{"formula": "Li2MoNaO4", "sg": "P-42_1m", "xc": "HSE06", "magnetic moment [μB per atom]": 0.12}
{"formula": "AlIn3N3Sb", "sg": "P3m1", "xc": "rMS-RPBEl", "density of states within about 0.2 eV of the Fermi level [states/eV per atom]": 0.189}
{"formula": "anti-ThCr2Si2-type BiDy2O2", "case": "P = 10 GPa", "xc": "EV93", "magnetic moment [μB per atom]": 1.97}
{"formula": "Co5Fe7Pt2", "sg": "P4/mmm", "case": "P = 3 GPa", "xc": "PBEsol", "density of states within about 0.4 eV of the Fermi level [states/eV per atom]": 0.847, "spin polarisation near the Fermi level [%]": -51.61, "largest spin moment on one atom [μB]": 2.748}
{"formula": "ruthenium tetroxide (RuO4)", "sg": "C2/c", "xc": "TASK", "median energy of the optical transitions [eV]": 4.815}
{"formula": "CuP2U", "sg": "I4/mmm", "case": "ε_biax = +4.5% in the (001) plane, all other strains zero", "xc": "PBEsol+SOC", "remark": "doubtful", "magnetic moment [μB per atom]": 0.31, "experiment": "CuP2U (I4/mmm): net moment = 0.245 μB/atom (by magnetic measurements, on a single crystal)"}
{"formula": "Ir2Nb3Zr3", "sg": "Pmm2", "case": "+1.12% [100]/[001] shear strain", "xc": "PBEsol+DMFT", "largest lasting moment of a d shell in the paramagnet [μB]": 0.104, "largest instantaneous moment of a d shell [μB]": 1.740, "mass enhancement of the quasiparticles": 1.049}
{"formula": "Bi2O6U", "sg": "P-3m1", "case": "(0001) in-plane biaxial strain of +2%", "xc": "HISS", "electron effective mass [electron masses]": 3.64}
{"formula": "Cs2AgSbF6", "sg": "Fm-3m", "case": "on the lattice of Cs2KSbF6", "xc": "HSE06", "computed band gap [eV]": 3.64}
{"formula": "CoNi3Si4Ti4", "sg": "Pm", "xc": "r²SCAN", "volume [Å³ per atom]": 12.9}
{"formula": "Ti2Ga", "sg": "Cmcm", "case": "+1.5% shear strain between [001] and [100]", "xc": "r²SCAN", "remark": "doubtful: the average over energy may be far from the value at the Fermi level itself, and can even change the other way", "density of states within about 0.2 eV of the Fermi level [states/eV per atom]": 0.855}
{"formula": "O6PbSrTe", "sg": "P312", "xc": "HSE06", "computed band gap [eV]": 3.46}